First-principles data

Task: estimate the r2SCAN+SOC result for In<sub>6</sub>Au<sub>7</sub>Sb<sub>2</sub> (P-3m1).
Answer: electronic density of states near the Fermi level (within about 0.4 eV) 0.372 states/eV per atom

Q: What does r2SCAN give for Ir<sub>7</sub>Co<sub>5</sub> (Cmmm)?
A: The electronic density of states near the Fermi level (within about 0.4 eV) is 1.114 states/eV per atom, the DOS spin polarization near E<sub>F</sub> is -17.40 %, the G<sub>Hill</sub> is 120.6 GPa, the isotropic Young's modulus in the Voigt–Reuss–Hill (VRH) scheme is 316.8 GPa, the largest on-site spin moment is 1.966 Bohr magnetons and the ν<sub>VRH</sub> is 0.314.

Task: estimate the r2SCAN result for Zn<sub>2</sub>Cd<sub>8</sub>S<sub>2</sub>Te<sub>5</sub>Se<sub>3</sub> (C2).
Answer: formation enthalpy -0.65 eV atom⁻¹

Q: What does HSE06 give for the (010) surface of Zr3Ti2N5 (Immm) (6.7 Å film)?
A: The computed energy band gap is 0.00 eV.

Task: estimate the HSE06 result for a neutral Sn vacancy (site 2 of 2) in Pb3CdSn2Te6 (Pm) (24-atom cell).
Answer: electronic density of states near the Fermi level (within about 0.4 eV) 0.169 states/eV per atom

Q: What does HSE06 give for a neutral La vacancy (3-fold site) in La8Ge5Sb (I-4) (28-atom cell) (remark: doubtful)?
A: The electronic density of states near the Fermi level (within about 0.4 eV) is 0.357 states/eV per atom.

Task: estimate the PBEsol result for Li substituting for Au (site 1 of 2) in AuAg2 (P-62m) (1 in 9).
Answer: electronic density of states near the Fermi level (within about 0.4 eV) 0.276 states/eV per atom

Task: estimate the LDA result for a neutral O interstitial in V6WO12 (R-3) (38-atom cell).
Answer: electronic density of states near the Fermi level (within about 0.4 eV) 0.601 states/eV per atom, DOS spin polarization near E<sub>F</sub> 70.42 %, total spin moment m<sub>s</sub> of the cell 22.13 Bohr magnetons and largest on-site spin moment 1.715 Bohr magnetons

Q: What does PET-OMat-S (machine-learned potential) give for GaPt<sub>2</sub>Ti (P6<sub>3</sub>/mmc)?
A: The lowest zone-center optical phonon frequency (negative if imaginary) is 39.34 cm⁻¹.

Q: What does HSE06 give for GaInS<sub>2</sub> (I4/mcm)?
A: The electronic density of states near the Fermi level (within about 0.4 eV) is 0.074 states/eV per atom.

Q: What does vdW-DF give for the (010) surface of NbW3Mo8 (Cmmm) (14.1 Å film)?
A: The electronic density of states near the Fermi level (within about 0.2 eV) is 0.726 states/eV per atom.

Task: estimate the HISS+SOC result for the (11-20) surface of MgCd2S2Te (P3m1) (6.4 Å film).
Answer: E<sub>vac</sub> − E<sub>VBM</sub> 6.13 eV

Q: What does r2SCAN give for germanium replacing tungsten in W<sub>2</sub>B (I4/mcm) (1 in every 16 substituted)?
A: The energy of substitution is 2.24 eV.

Task: estimate the vdW-DF3-opt2 result for Zn<sub>2</sub>MgF<sub>6</sub> (P-31m).
Answer: hole effective mass (harmonic mean over directions) 2.158 mₑ

Q: What does r2SCAN give for Ga<sub>4</sub>BNP<sub>4</sub>(010) surface (Cm) (5.4 Å thick film)?
A: The computed energy band gap is 0.66 eV.

Task: estimate the TASK result for Pt<sub>9</sub>NbZr<sub>2</sub> (P4/mmm) (remark: doubtful: the average over energy may be far from the value at the Fermi level itself, and can even change the other way).
Answer: electronic density of states near the Fermi level (within about 0.4 eV) 0.602 states/eV per atom

Q: What does r2SCAN+D3(BJ)-ATM give for the (001) surface of SiO2 (P21/c) (4.1 Å film)?
A: The surface formation energy is 0.69 J/m2.
In experiments on SiO2 (amorphous), the mean surface energy is 0.27 J/m² (surface enthalpy).

Task: estimate the PBEsol result for CuPt<sub>5</sub>W<sub>4</sub> (P4/mmm).
Answer: elastic stiffness coefficient c<sub>33</sub> 435.7 GPa, elastic stiffness coefficient c<sub>44</sub> 172.9 GPa, ν<sub>VRH</sub> 0.286, longitudinal acoustic velocity (polycrystalline average) 4.958 km/s, transverse sound velocity v<sub>t</sub> of the polycrystalline aggregate 2.714 km/s and Debye temperature derived from elastic moduli 367.5 K

Task: estimate the HSE06 result for Cu<sub>5</sub>Rh<sub>2</sub>(100) surface (C2/c) (11.4 Å thick film).
Answer: work function φ 4.32 eV

Task: estimate the PBEsol result for a neutral vacant tantalum site (site 3 of 3) in Ta<sub>3</sub>HfN<sub>6</sub> (P2<sub>1</sub>/m) (periodic cell with 40 atoms).
Answer: electronic density of states near the Fermi level (within about 0.4 eV) 0.134 states/eV per atom

Task: estimate the LDA result for a sheet of HMnCl3 (P-1) (2 layers) (remark: not the ground state).
Answer: electron affinity (EA) 4.76 eV

Task: estimate the PET-OMat-S (machine-learned potential) result for A15 V<sub>3</sub>Si (Pm-3n).
Answer: average volume per atom 13.0 A^3/atom
Measurements on it find a volume of 13.30 Å³/atom (diffraction).

Task: estimate the r2SCAN result for a neutral barium self-interstitial in Au<sub>2</sub>SrBa<sub>4</sub>O<sub>8</sub> (I4/mmm) (30-atom supercell, elemental reference states).
Answer: E<sub>form</sub> 0.45 eV

Q: What does HSE06 give for a neutral cadmium antisite on the lead site (site 4 of 4) in CdPb<sub>4</sub>Se<sub>2</sub>Te<sub>3</sub> (Cm) (30-atom supercell, elemental reference states)?
A: The E<sub>form</sub> is 0.17 eV.

Task: estimate the PBEsol result for InSc<sub>2</sub>Mg (Pmmm).
Answer: formation enthalpy -0.29 eV atom⁻¹

Q: What does SCAN give for Pb<sub>3</sub>SnO<sub>8</sub> (Pm)?
A: The electronic density of states near the Fermi level (within about 0.4 eV) is 0.435 states/eV per atom.

Task: estimate the EAM (force field) result for the (0001) surface of Co3Ni2 (R-3m) (10.0 Å film).
Answer: surface formation energy 1.79 J/m2

Q: What does PBEsol give for a neutral Li interstitial in CdO (Fm-3m) (32-atom cell, O-rich)?
A: The E<sub>form</sub> is -0.35 eV.

Task: estimate the r2SCAN result for AlRbO<sub>2</sub>(110) surface (I-42d) (4.0 Å thick film).
Answer: E<sub>vac</sub> − E<sub>VBM</sub> 4.65 eV

Task: estimate the DD-PBE0 result for a neutral arsenic antisite on the aluminum site (next to 3 As and 1 Sb) in Al<sub>6</sub>As<sub>5</sub>Sb (C222) (periodic cell with 24 atoms).
Answer: computed highest occupied to lowest unoccupied eigenvalue gap 0.162 eV

Task: estimate the r2SCAN+rVV10 result for a neutral vacant nickel site in InAuNi<sub>4</sub> (F-43m) (periodic cell with 24 atoms) (remark: doubtful).
Answer: DOS spin polarization near E<sub>F</sub> -41.32 % and total spin moment m<sub>s</sub> of the cell 6.951 Bohr magnetons

Task: estimate the HSE06 result for Li<sub>2</sub>MgSiSe<sub>3</sub>S (Cm).
Answer: formation enthalpy -1.14 eV atom⁻¹